Computed values

Within PBEsol, Ti5WRu4 intermetallic (space group P4/mmm) is found to have a V/N of 14 A^3/atom.

Within AM05, Zr2SnC MAX phase (space group P63/mmc) is found to have a V/N of 18 A^3/atom.

Within SevenNet-l3i5+D3(BJ) (machine-learned potential), C10H4F2O2Se (space group Pnma) is found to have a V/N of 11 A^3/atom.

SnPtS3Se (space group Pm) was studied in rev-vdW-DF2, where its V/N equals 21 A^3/atom.

Within HSE06, cubic KMnCl3 (-2% isotropic strain within the (111) plane) is found to have a V/N of 25 A^3/atom.

Within HSE06, AlGa4NAs4 (space group R3m) is found to have a V/N of 20 A^3/atom.

Within vdW-DF-C09, MoCo2Ni intermetallic (space group P4/mmm) is found to have a V/N of 11 A^3/atom.

Ca3AsBrCl2 (space group P4/mmm) was studied in BEEF-vdW, where its V/N equals 29 A^3/atom.

Within PBEsol, Zr2CrAg intermetallic (space group P4/mmm) (+1% isotropic strain within the (001) plane) is found to have a V/N of 18 A^3/atom.

Within HSE06+D3(BJ), C7H11NO4 (space group P21) (at 2 GPa) is found to have a V/N of 7 A^3/atom. Measurements on C7H11NO4 (P21) at ambient pressure find a volume of 8.09 Å³/atom (100 K, diffraction).

Within MS-B86bl, K2GeCl6 (space group I4/m) is found to have a V/N of 31 A^3/atom.

In2AsPS6 (space group Pmmm) was studied in optPBE-vdW, where its V/N equals 26 A^3/atom.

LaCe2In2 (space group Imm2) (-0.8% uniaxial strain along [100]) was studied in PET-OMat-S (machine-learned potential), where its V/N equals 30 A^3/atom.

Within PBEsol, CdCu7O8 (cadmium copper oxide) (space group P3m1) (-1% isotropic strain within the (0001) plane) is found to have a V/N of 11 A^3/atom.

Within AM05, NbAuAl intermetallic (space group P6_3/mmc) is found to have a V/N of 16 A^3/atom.

Ga5N2PSb2 (space group R3m) (pressurized to 5 GPa) was studied in BEEF-vdW, where its V/N equals 19 A^3/atom.

Ag2CuSbTe4 (space group I-42m) was studied in PBEsol, where its V/N equals 30 A^3/atom.

CdHg3MgSe5 (cadmium mercury magnesium selenide) (space group Imm2) was studied in r2SCAN, where its V/N equals 29 A^3/atom.

Within PBEsol, Li10SiP2Se12 (space group P42mc) (+0.5% uniaxial strain along [100]) is found to have a V/N of 22 A^3/atom.

Ta3W2CN4 (space group P3m1) was studied in r2SCAN, where its V/N equals 11 A^3/atom.

Within HSE06+D3, SnF4 (tin fluoride) (space group C2/c) is found to have a V/N of 11 A^3/atom. In experiments on SnF4 (I4/mmm), the volume is 13.01 Å³/atom (diffraction).

Within r²SCAN+D3(BJ), C10H6N2O4 (space group P-1) (pressurized to 3 GPa) is found to have a V/N of 9 A^3/atom. As measured, C10H6N2O4 (P-1) at ambient pressure has a volume of 10.78 Å³/atom (diffraction).

Within PBEsol, WRuCu intermetallic (space group I4mm) is found to have a V/N of 14 A^3/atom.

Within SevenNet-l3i5 (machine-learned potential), PbZn2O3 (lead zinc oxide) (space group Immm) is found to have a V/N of 13 A^3/atom.